{"compound": "RuPd7", "space_group": "Fm-3m", "method": "r²SCAN", "density of states N(E) averaged over approximately EF ± 0.4 eV [states/eV per atom]": 1.565}
{"compound": "ZrMoZn4", "space_group": "F-43m", "method": "LDA", "remark": "doubtful: the average over energy may be far from the value at the Fermi level itself, and can even change the other way", "density of states N(E) averaged over approximately EF ± 0.4 eV [states/eV per atom]": 0.639}
{"compound": "Hf5Ti2C7", "space_group": "P-1", "system": "substitutional boron impurity at the carbon site (site 2 of 4), 1 out of 14", "method": "HISS", "density of states N(E) averaged over approximately EF ± 0.4 eV [states/eV per atom]": 0.120}
{"compound": "double perovskite Ba2CaTeO6", "system": "(110) facet, 5.9 Å thick", "method": "HSE06", "surface energy γ [J/m²]": 1.11}
{"compound": "YbZnPb", "system": "(10-10) slab, ~8 Å thick, outermost Zn replaced by Cd", "method": "HSE12", "work function [eV]": 4.29}
{"compound": "sodium monophosphide", "space_group": "P212121", "system": "(001) facet, 5.0 Å thick", "method": "r²SCAN+rVV10", "remark": "doubtful: it includes the strain energy of another functional's geometry", "surface energy γ [J/m²]": 0.42}
{"compound": "2H-SnS2", "space_group": "P-3m1", "system": "neutral S-on-Sn antisite, 27-atom cell, Sn-rich", "method": "LDA", "remark": "doubtful: it includes the strain energy of another functional's geometry", "defect formation enthalpy ΔHf [eV]": 3.09}
{"compound": "Ga4Al3P3As4", "space_group": "Cm", "system": "neutral As-on-Al antisite (next to 1 As and 3 P), 28-atom cell", "method": "LDA", "calculated largest Eg near the Fermi energy [eV]": 0.249, "calculated energy gap between occupied and unoccupied states [eV]": 0.249}
{"compound": "Nb4CrN5", "space_group": "I4/m", "system": "(110) facet, 9.7 Å thick", "method": "HSE06", "remark": "doubtful: it includes the strain energy of another functional's geometry", "surface energy γ [J/m²]": 2.13}
{"compound": "PdAg", "space_group": "P-6m2", "system": "neutral nitrogen in an interstitial position, Pd-rich environment, 36 atoms per supercell", "method": "PET-OMAD-S (machine-learned potential)", "defect formation enthalpy ΔHf [eV]": 1.78}
{"compound": "ordered Cd0.5Hg0.5Se", "space_group": "I-42d", "system": "neutral mercury vacancy, 32-site supercell, all Δμ = 0 relative to the elemental phases", "method": "vdW-DF", "remark": "doubtful: it includes the strain energy of another functional's geometry", "defect formation enthalpy ΔHf [eV]": 1.47}
{"compound": "FeIr7", "space_group": "Fm-3m", "method": "HSE12s", "density of states N(E) averaged over approximately EF ± 0.4 eV [states/eV per atom]": 0.561, "largest local magnetic moment (spin contribution) [μB]": 3.941}
{"compound": "K3NaFe2O8", "space_group": "P-3m1", "system": "substitutional osmium impurity at the iron site, 1 out of 4", "method": "r²SCAN", "unit-cell parameter a [Å]": 5.817, "cell length c [Å]": 7.534, "mean dopant-site bond length (CN = 4) [Å]": 1.781, "per-atom volume change ΔV/V0 [%]": 2.313}
{"compound": "geikielite (magnesium titanium trioxide)", "space_group": "R-3", "method": "r²SCAN", "unit-cell parameter a [Å]": 5.054, "cell length c [Å]": 13.88, "measured": "a = 5.055, c = 13.899 Å (diffraction)"}
{"compound": "Ni2Co3Ru5", "space_group": "Amm2", "method": "r²SCAN", "density of states N(E) averaged over approximately EF ± 0.4 eV [states/eV per atom]": 1.115, "near-EF spin polarization [%]": -20.14, "largest local magnetic moment (spin contribution) [μB]": 1.865}
{"compound": "AuSnInSe3", "space_group": "Cmcm", "method": "r²SCAN+D3(BJ)-ATM", "heat of formation [eV atom⁻¹]": -0.45}
{"compound": "InGa3PSb3", "space_group": "P1", "system": "(010) facet, 4.3 Å thick", "method": "r²SCAN", "surface energy γ [J/m²]": 0.40}
{"compound": "Pd6Sn2P", "space_group": "P31m", "method": "HSE06", "density of states N(E) averaged over approximately EF ± 0.4 eV [states/eV per atom]": 0.219}
{"compound": "AuBiTe", "space_group": "P213", "system": "(001) facet, 6.9 Å thick", "method": "r²SCAN", "E_vac − E_CBM [eV]": 4.32}
{"compound": "KCuS", "space_group": "Pnma", "system": "substitutional lead impurity at the copper site, 1 out of 8", "method": "MACE-MPA-0 (machine-learned potential)", "energy of substitution [eV]": 0.93}
{"compound": "RbMnSe2", "space_group": "I-4m2", "system": "neutral manganese vacancy, 36-site supercell, all Δμ = 0 relative to the elemental phases", "method": "PET-OMat-S (machine-learned potential)", "defect formation enthalpy ΔHf [eV]": 1.62}
{"compound": "TiV6Mo5", "system": "(010) slab, around 13 Å thick, {110} surface in the parent cubic setting, substitutional Ta on the outermost V sites", "method": "r²SCAN", "work function [eV]": 4.92}
{"compound": "wolframite-type ferrous tungstate", "system": "(001) facet, 4.9 Å thick", "method": "r²SCAN", "valence band maximum below the vacuum level [eV]": 5.15}
{"compound": "Nb3V2C2N3", "space_group": "P3m1", "system": "substitutional molybdenum impurity at the niobium site (site 1 of 3), 1 out of 12", "method": "PET-OMAD-S (machine-learned potential)", "energy of substitution [eV]": 0.22}